Computed values

| Formula | Symmetry | System | observed | Functional | Remark | Result |
|---|---|---|---|---|---|---|
| orthorhombic MnCuAsO4 | Pnma, #62 | - | - | PBE+U | - | net magnetic moment μ 0.00 Bohr magnetons per atom |
| tetragonal ordered Ga0.8Al0.2Sb | I-4, #82 | - | Ga0.8Al0.2Sb (alloy, F-43m): band gap = 0.94 eV (300 K, cast ingot, p-type 8.6e17 to 2.8e18 cm-3, optical) | DFT (PBEsol) | doubtful | theoretical electronic band gap 0.29 eV |
| orthorhombic GaCu2Ag3Ni2 | Pmmm, #47 | at 9 GPa | - | DFT (PBE) | - | N(E_F) 0.280 states/eV per atom |
| alpha-Si3N4 | - | +3% biaxial strain in the (0001) plane | unstrained Si3N4 (P31c): optical gap = 5.6 eV (powder, diffuse reflectance edge) | HSE06@PBE | - | theoretical electronic band gap 5.46 eV |
| monoclinic Hf3GeO8 | P2/m, #10 | - | - | revPBE | doubtful: it includes the strain energy of another functional's geometry | E_f -2.84 eV/atom |
| TaRe2 | I4/mmm | - | - | DFT (PBEsol) | without LO-TO splitting | highest phonon wavenumber at q = 0 (without LO–TO splitting) 200 cm-1 |
| Zn8S7Se | Pm | +3% uniaxial strain along [010] | - | DFT (PBE) | - | maximum distance from S to its first-shell neighbors 2.393 Å; average Poisson strain -0.855 % |
| tetragonal Pd2BaPSb | P4mm, #99 | -2% biaxial strain in the (001) plane | - | DFT (PBE) | - | average volume per atom 23.5 Å3/atom |
| orthorhombic ordered Ta5Ge1.5Si1.5 | Fmm2, #42 | +2.4% uniaxial strain along [100] | - | DFT (PBE) | - | unit cell dimension a 9.574 Å; lattice parameter b 11.95 Å; lattice constant c 9.296 Å; ρ 13.18 g/cm³; mean NN distance 2.622 Å; smallest first-neighbour distance of germanium 2.494 Å |
| rhombohedral ordered PbS0.5Te0.5 | R-3m, #166 | - | - | PET-OMAD-S (machine-learned potential) | - | isotropic shear modulus μ (Hill approximation) 23.23 GPa; VRH-averaged elastic modulus E 60.01 GPa; C11 76.99 GPa; C12 26.02 GPa; C13 40.54 GPa; C33 63.78 GPa |
| pyrite-type PtP2 | - | - | volume = 15.40 Å³/atom (diffraction) | DFT (PBEsol) | - | average volume per atom 15.4 Å3/atom |
| wurtzite AlSb | P63mc | +1.5% biaxial strain in the (0001) plane | unstrained AlSb (zincblende, F-43m): static permittivity = 11 | DFT-LDA | doubtful | total (electronic + ionic) dielectric constant 13.2 |
| trigonal AlBNAs | P3m1, #156 | - | - | DFT (PBEsol) | - | isotropic shear modulus μ (Hill approximation) 102.2 GPa; VRH-averaged elastic modulus E 250.7 GPa; C11 335.3 GPa; C12 77.92 GPa; C13 52.00 GPa |
| TiSSe | - | ultrathin sheet | - | DFT (PBEsol) | doubtful | electron work function 5.44 eV |
| Mo4SSe7 | P3m1 | +1% biaxial strain in the (0001) plane | - | DFT (PBE) | - | hole eff. mass (directional harmonic avg.) 0.975 mₑ |
| ordered WS1.5Se0.5 | - | ultrathin sheet | - | DFT (PBE) | doubtful | electron affinity 3.32 eV |